Calculated properties

Compound; Space group; System; Method; Result; lab value
triclinic ZnInAlSe3S; P1; -; DFT (r2SCAN); formation enthalpy -0.91 eV atom⁻¹; -
monoclinic AgInSeS; Pm; -; DFT (r2SCAN); mean atomic volume 26.6 Å^3/atom; -
stannite Cu2CdSnTe4; -; -0.8% uniaxial strain along [001]; DFT (r2SCAN); mean atomic volume 30.2 Å^3/atom; -
CdAl2S4; R-3m; -; HSE06+D3(BJ); formation enthalpy -1.11 eV atom⁻¹; -
rhombohedral Bi2Te3; -; +1.5% uniaxial strain along [11-20]; rVV10; mean atomic volume 36.3 Å^3/atom; unstrained Bi2Te3 (R-3m): volume = 33.87 Å³/atom (diffraction)
tetragonal Mo5NbRh2; P-4m2; on the lattice of Ta5NbRh2; DFT (LDA); mean density of states in a window of roughly ±0.2 eV centred on E_F 1.397 states/eV per atom; -
tetragonal Sr2CoO2Cl2; I4/mmm; -; r2SCAN+rVV10; mean atomic volume 17.4 Å^3/atom; -
MgCd2S3; P-3m1; +3% biaxial strain in the (0001) plane; PET-MAD-S 1.6 (machine-learned potential); "total energy per atom referenced to zero strain 15.00 meV per atom; average in-plane normal stress (+ tensile, − compressive) 3.989 GPa"; -
rhombohedral CdTe; R3m; -; DFT (r2SCAN); "calculated density 5.648 g/cm3; mean nearest-neighbour distance 2.840 Å; unit cell dimension a 4.634 Å; c lattice constant 56.92 Å; Te-site bond length averaged over the 4 nearest neighbours 2.840 Å"; CdTe (F-43m): density = 5.85 g/cm³ (polycrystal, hot-pressed)
trigonal Fe2Co3Ge; P-3m1; -2% uniaxial strain along [0001]; DFT-PBEsol; lowest optical phonon frequency at Γ (imaginary shown as negative) 157.0 1/cm; -
rhombohedral LaAuGa2; R-3m; -; PET-OMAD-S (machine-learned potential); "C44 39.47 GPa; Poisson's ratio (Voigt–Reuss–Hill average) 0.337; longitudinal wave speed c_L in a polycrystal 3.510 km/s; polycrystalline shear wave velocity 1.740 km/s; Debye temperature from elastic constants 209.8 K"; -
trigonal ZrPtSSe3; P3m1; -; rVV10; formation enthalpy -0.93 eV atom⁻¹; -